Computed values

Cs2Ca2PAs [P4mm] was studied in r²SCAN, where its hole eff. mass (directional harmonic avg.) equals 1.200 mₑ and its median optical transition energy equals 4.213 eV.
Within sX-LDA, wurtzite-stannite CdCu2GeS4 [Pmn2_1, #31] (-0.8% uniaxial strain along [001]) is found to have a computed E_g (direct) of 1.831 eV. As measured, unstrained CdCu2GeS4 (orthorhombic wurtzite-like, Pmn21) has a band gap of 2.05 eV (quoted from earlier experiment).